At the LDA level, Sc4In3YN8 (Pm) (+1.6% biaxial strain in the (001) plane) shows a theoretical min. direct gap of 1.011 eV. According to r2SCAN+SOC, Hf3ZrO8 (P-42m, no. 111) (-2.25% biaxial strain in the (001) plane) has a theoretical min. direct gap of 5.231 eV. At the PBE level, YGaAl2N4 (Pm, no. 6) shows a theoretical min. direct gap of 2.772 eV. At the HSE06 level, CaSnTi2O6 (Pmm2, no. 25) shows a theoretical min. direct gap of 3.191 eV. According to PBE0@PBE, InGaAlP3 (Cm) (+0.5% uniaxial strain along [010]) has a theoretical min. direct gap of 3.091 eV. According to PW91, SnGeO4 (Pmn21, no. 31) has a theoretical min. direct gap of 0.799 eV. At the HSE06 level, hafnium orthosilicate (HfSiO4) (Cmmm, no. 65) shows a theoretical min. direct gap of 3.489 eV. According to HSE06@PBE, InGaO3 (Cm, no. 8) (+0.8% uniaxial strain along [001]) has a theoretical min. direct gap of 2.843 eV. Measurements on unstrained InGaO3 (β-Ga2O3 type, C2/m) find a band gap of 3.3 eV (approximate). According to GW (G0W0 from PBE), CsNaH2O2 (Pm, no. 6) has a theoretical min. direct gap of 5.063 eV. At the PBE level, MgCdSSe (Pmm2, no. 25) shows a theoretical min. direct gap of 1.571 eV. At the r2SCAN level, KLaSn2O6 (P4/mmm, no. 123) (+1% biaxial strain in the (001) plane) shows a theoretical min. direct gap of 2.687 eV. According to HSE06@PBE, boron monophosphide (BP) (P-6m2, no. 187) (+2% biaxial strain in the (0001) plane, other dimensions held) has a theoretical min. direct gap of 1.321 eV. In the lab, BP (F-43m) shows a smallest direct gap of 4.25 eV (film, photo- and electroreflectance). At the PBEsol0 level, Li8PbGeO8 (Amm2) shows a theoretical min. direct gap of 4.148 eV. According to HSE06+D3(BJ), CdHgBe2Te4 (P3m1, no. 156) has a theoretical min. direct gap of 1.473 eV. According to PBE, CsCu2Br3 (Cmcm) has a theoretical min. direct gap of 1.566 eV. As measured, CsCu2Br3 (Cmcm) has an optical gap of 3.89 eV (powder, photoluminescence excitation peak at room temperature). According to HSE06, Cu3NbSe3S (R3m, no. 160) has a theoretical min. direct gap of 2.838 eV.